Calculated properties

Crystal	Symmetry	Case	lab value	Theory	Remark	Result
SbNbTe4	-	two-dimensional crystal	-	DFT-PBEsol	-	DOS within ~0.2 eV of E_F 0.587 states/eV per atom
Hf4ZrN5	I4/m	biaxial ε_∥ = +1.6%, (001) plane	-	PET-OMAD-S (machine-learned potential)	-	volume per atom 11.8 Å3/atom
Sb2GaN3	Cm	-	-	DFT-PBEsol	-	average Sb-site bond length (4 nearest neighbors) 2.333 Å
Pb2InPO6	Pmm2	-	-	rev-vdW-DF2	-	density 7.946 g/cm^3; mean nearest-neighbour distance 1.919 Å; lattice constant a 3.842 Å; length of lattice vector b 7.131 Å; lattice constant c 5.005 Å; average P-site bond length (5 nearest neighbors) 1.719 Å
Ga4AlP2As3	R3m	-	-	PBE+D4	-	volume per atom 21.8 Å3/atom
Al4PN3	P-43m	-	-	DFT-r2SCAN	-	lowest zone-centre optic mode frequency (negative when imaginary) 255.2 cm-1
rorisite (CaFCl)	P4/nmm	-	-	PBE0@PBE	-	theoretical minimum direct energy gap 8.214 eV
ZrPtS4	P2/m	-	-	DFT (LDA)	doubtful: it includes the strain energy of another functional's geometry	formation energy per atom -1.07 eV per atom
Sn2SO	-	sheet, -2% biaxial strain in its plane	-	RPBE	doubtful	electron affinity χ 3.45 eV
LaGdO3	P3m1	-	-	DFT-PBE	-	lattice constant a 3.846 Å; lattice constant c 6.071 Å; density 7.349 g/cm^3; mean nearest-neighbour distance 2.363 Å; distance from lanthanum to the closest atom in its first coordination shell 2.357 Å; longest La bond length in the first coordination shell 2.633 Å
Sc2TaBiN4	P-6m2	-	-	DFT-PBE	-	density 8.996 g/cm^3; mean nearest-neighbour distance 2.262 Å; lattice constant a 3.188 Å; lattice constant c 11.24 Å; average Bi-site bond length (6 nearest neighbors) 2.559 Å
Sn2Sb2Te5	R3m	biaxial ε_∥ = +1%, (0001) plane	-	DFT (LDA)	-	total energy per atom referenced to zero strain 1.428 meV/atom; mean in-plane stress σ_∥ (positive = tensile) 0.700 GPa
ZrTiN2	P4/mmm	-	-	MACE-MPA-0 (machine-learned potential)	-	ΔE (vs. P3m1 phase) 37.67 meV/atom
HfSi4C5	I-4	-	-	DFT-PBE	-	m_h* (harmonic average over directions) 1.274 m₀
HfWVC3	P3m1	-	-	DFT-PBE	-	DOS within ~0.4 eV of E_F 0.449 states/eV per atom
Mo2S3Se	-	two-dimensional crystal, under an in-plane biaxial strain of +2.4%	-	Stillinger-Weber (force field)	-	total energy per atom referenced to zero strain 12.67 meV/atom; mean in-plane stress (σ_xx + σ_yy)/2 (negative in compression) 2.739 N/m
In6TeS2Se3	-	two-dimensional crystal, under an in-plane biaxial strain of -1.2%	-	DFT-PBE	doubtful	electron affinity χ 4.24 eV
PdReSe4	P3m1	pressurized to 0.5 GPa	-	rev-vdW-DF2	-	DOS within ~0.2 eV of E_F 0.670 states/eV per atom; spin polarization P close to the Fermi level 61.62 %; maximum local spin moment 0.810 μ_B
VAl5	R-3c	+2% (0001) biaxial strain, out-of-plane dimension fixed	-	DFT-PBE	-	theoretical VBM–CBM gap 0.00 eV
Sn2Ge3Si3	Cm	uniaxial [100] strain of +1%	-	GFN1-xTB (tight binding)	-	total energy per atom referenced to zero strain 0.814 meV/atom; longitudinal stress in uniaxial tension (+) or compression (−) 1.000 GPa
V2SbAsS6	Cm	in the V2PAsS6 lattice	-	WC	-	net spin moment 0.40 Bohr magnetons per atom
Si5GeP8	Pm	-	-	DFT-PBEsol	doubtful: it includes the strain energy of another functional's geometry	formation energy per atom 0.03 eV per atom
LaZnSbS	P4/nmm	biaxial ε_∥ = -4.5%, (100) plane	-	DFT-r2SCAN	-	total energy per atom referenced to zero strain 14.97 meV/atom; mean in-plane stress σ_∥ (positive = tensile) -2.262 GPa
TlAg3Se2	C2/m	biaxial ε_∥ = -1.6%, (001) plane	-	DFT-PBE	doubtful: the gap is so narrow that the bands may be inverted	CBM effective mass 0.23 m₀
Y2ScTaO7	Cmmm	-	-	MACE-MPA-0 (machine-learned potential)	-	lowest zone-centre optic mode frequency (negative when imaginary) -217.5 cm-1
Li3Ti4Cr2O13	C2/m	-	-	PBE+U	-	lattice constant a 14.74 Å; length of lattice vector b 3.715 Å; lattice constant c 9.790 Å; lattice parameter β (conventional cell) 104.7 degrees
hcp Lu	-	uniaxial [0001] strain of -2.25%	-	DFT-PBE	doubtful	total energy per atom referenced to zero strain 4.790 meV/atom
NbWMo2S8	P3m1	biaxial ε_∥ = +1.5%, (0001) plane	-	PBE+D3(BJ)	-	lattice constant a 3.234 Å; lattice constant c 23.91 Å; density 5.559 g/cm^3; mean nearest-neighbour distance 2.428 Å; distance from sulfur to the closest atom in its first coordination shell 2.417 Å; longest S bond length in the first coordination shell 2.451 Å
A-type Y2O3	P-3m1	+3% biaxial strain in the (11-20) plane	unstrained Y2O3 (Ia-3): band gap = 5.6 eV (approximate)	PBE+SOC	-	theoretical VBM–CBM gap 4.16 eV
Ge4SnC3	P3m1	-	-	GFN1-xTB (tight binding)	-	volume per atom 16.0 Å3/atom
LiFeP2O7	P2_1	in the ferromagnetic phase	LiFeP2O7 (P21): ordered moment = 4.6 μB (for Fe, at 1.5 K)	DFT-PBE	doubtful	maximum local spin moment 4.078 μ_B
Fe5Ni3	Cmmm	biaxial ε_∥ = -2.4%, (100) plane	-	DFT (LDA)	-	volume per atom 9.8 Å3/atom